Computed values

Within rVV10, C$_6$H$_6$N$_2$O$_5$ (P2$_1$/c) (at 2 GPa) is found to have a volume of 9.0 Å³ per atom. In experiments on C6H6N2O5 (P21/c) at ambient pressure, the volume is 10.14 Å³/atom (150 K, diffraction).